Computed values

We ran r2SCAN on Au$_2$Ti in I4/mmm, No. 139 and found that its mean density of states in a window of roughly ±0.2 eV centred on E$_F$ is 0.457 states/eV per atom, its mean magnitude of the group velocity on the Fermi surface is 3.289 10⁵ m/s, its spin polarisation of the electronic states near the Fermi level is 44.92 % and its maximum local spin moment is 0.439 μ_B. We ran r2SCAN on BaBiMnPb in Imm2, No. 44 and found that its net magnetic moment μ is 0.02 Bohr magnetons per atom. When sodium niobium oxide in Pna2$_1$, No. 33 ((001) plane strained biaxially by +3%, remaining dimensions unchanged) is calculated with LDA (remark: doubtful), the calculated minimum direct band gap is 2.564 eV. As measured, unstrained NaNbO3 (Pbcm) has a smallest direct gap of 4.45 eV (295 K, spectroscopic ellipsometry). We ran PBEsol on a free-standing 2D crystal of germanium monoselenide (+0.8% in-plane biaxial strain) and found that its direction-averaged hole mass m$_h$ (harmonic mean) is 0.145 m0, its strain-induced change in total energy is 0.961 meV atom⁻¹ and its mean in-plane stress (σ$_{xx}$ + σ$_{yy}$)/2 (negative in compression) is 0.542 N/m. When AsBInP in P3m1, No. 156 is calculated with PET-OMAD-S (machine-learned potential) (remark: without LO-TO splitting), the top zone-centre optical mode is 798 cm-1. We ran GFN1-xTB (tight binding) on GaAl2P3 in I-4m2 (+2% biaxial strain in the (100) plane) and found that its strain-induced change in total energy is 7.516 meV atom⁻¹ and its direction-averaged in-plane stress σ$_{ip}$ (positive for tension) is 2.718 GPa. We ran GFN1-xTB (tight binding) on ordered Sn$_{0.375}$Si$_{0.625}$ in Cmm2, No. 35 (-2% uniaxial deformation along [100]) and found that its strain-induced change in total energy is 3.250 meV atom⁻¹ and its uniaxial normal stress (compression negative) is -1.572 GPa. We ran PET-MAD-S 1.6 (machine-learned potential) on ordered Ta$_{0.5}$Nb$_{0.5}$C in Cm, No. 8 and found that its bulk elastic modulus is 233 GPa.